First-principles data

[HSE06] Cd2ZnSeTe2 (I-4m2, tetragonal), +2.4% shear, axes [001] and [100]: calculated smallest valence-to-conduction band gap at the same k-point = 1.452 eV, total energy per atom referenced to zero strain = 1.367 meV atom⁻¹, shear stress σs = 0.588 GPa
[HSE06] BaCaIr2Ge6 (Amm2, orthorhombic), at 12 GPa: calculated bandgap energy = 0.00 eV
[PET-OMat-S (machine-learned potential)] Y2Se2S (P-1): bulk modulus K = 43 GPa
[LDA] Ti3N (P6322) (remark: doubtful: the average over energy may be far from the value at the Fermi level itself, and can even change the other way): D(E) averaged from about 0.2 eV below to about 0.2 eV above EF = 0.634 states/eV per atom
[PBEsol] BaZrAsPO8 (Cm, monoclinic), (001) plane strained biaxially by -0.8%: softest optical mode frequency at q = 0 (negative if unstable) = -34.97 cm^-1, relative permittivity εr (electronic contribution, averaged over directions) = 3.244, directionally averaged long-wavelength refractive index = 1.801
[r2SCAN+SOC] Al2In2PAsSb2 (Cm, monoclinic), -1% axial strain in the [100] direction: V/N = 27.9 Å^3/atom
[GW (G₀W₀@r2SCAN)] alpha-V2O5 (Pmmn), +4.5% uniaxial strain along [010], other dimensions held: calculated smallest valence-to-conduction band gap at the same k-point = 3.815 eV; vs lab value: unstrained V2O5 (Pmmn): smallest direct gap = 2.3 eV (powder, diffuse reflectance)
[GAM] NiPtCu8 (P4/m, tetragonal), (001) plane strained biaxially by +1.6% (remark: doubtful): D(E) averaged from about 0.2 eV below to about 0.2 eV above EF = 0.429 states/eV per atom
[r2SCAN+rVV10] MgAl3O (Pm-3m, cubic): V/N = 15.5 Å^3/atom
[PBEsol] Sr2PtAl (Amm2, orthorhombic): calculated bandgap energy = 0.00 eV
[HSE03] Ir2MgAl (P4/mmm, tetragonal): softest optical mode frequency at q = 0 (negative if unstable) = 120.0 cm^-1
[PBEsol+D3] Zn2GeSeS3 (Cm, monoclinic) (remark: doubtful): harmonic mean of the directional hole effective masses = 0.402 m_e